DFT results

Compound & Space group & Theory & Remark & Formation energy [eV atom⁻¹] & experiment \\
\hline
TaW$_7$ & #65 & GAM & - & -0.05 & - \\
MnCo$_2$Al & #123 & OFR2 & doubtful: it includes the strain energy of another functional's geometry & -0.38 & MnCo2Al (alloy, Pm-3m): formation enthalpy = -110.4 kJ/mol (298 K, high-temperature direct synthesis calorimetry) \\
K$_2$SnCl$_4$I$_2$ & #139 & WC & doubtful: it includes the strain energy of another functional's geometry & -1.41 & - \\
PdNi$_2$AsTe & #11 & GGA-PBEsol & - & -0.32 & - \\
PdPt$_2$AsTe & #11 & GGA-PBEsol & - & -0.23 & - \\
Al$_2$TeO$_6$ & #162 & HSE06 hybrid DFT & - & -2.19 & - \\
TaTiW$_2$ & #225 & r2SCAN meta-GGA & - & 0.01 & - \\
HfOs$_4$Zn$_2$Ge & #123 & DFT-LDA & doubtful: it includes the strain energy of another functional's geometry & 0.01 & - \\